Computed values

Experimentally, SnO2 (P42/mnm) has a volume of 11.91 Å³/atom (diffraction). MACE-MPA-0 (machine-learned potential) predicts that tetragonal tin(IV) oxide (P42/nmc, #137) has a volume of 11.8 Å³/atom.
As measured, CaF2 (Fm-3m) has a band gap of 12.0 eV. GW (G0W0 from LDA) predicts that CaF2 (Fm-3m) has a calculated band gap of 10.75 eV.
DFT (PBE) gives monoclinic ordered Si0.5Ge0.5 (P2/c, #13) (+3% biaxial strain in the (001) plane) a volume of 18.1 Å³/atom.
DFT (PBE) predicts that tetragonal indium(II) sulfide (I4/mcm, #140) has a lowest optical phonon at the zone centre (negative if imaginary) of -43.93 cm⁻¹.
DFT (PBEsol) gives KNaTiO3 (C2/c) a lattice constant a of 5.761 Å, a lattice constant b of 10.99 Å, a lattice constant c of 5.441 Å, a density of 3.073 g/cm³, a mean distance to the nearest neighbour of 2.067 Å and a β of the conventional cell of 97.55 °.
DFT (PBEsol) gives alpha-PbO2-type magnesium dihydride (started as Pca21) a static dielectric constant of 11.7.
MACE-MPA-0 (machine-learned potential) predicts that orthorhombic ZrTaAl4 (Imma, #74) has a volume of 17.0 Å³/atom.
PET-OMAD-S+D3(BJ) (machine-learned potential) predicts that hexagonal ordered W0.5Mo0.5SSe (P-6m2, #187) (-1% biaxial strain in the (0001) plane) has an energy relative to the unstrained cell of 3.050 meV/atom and a mean in-plane stress, positive in tension of -2.875 GPa.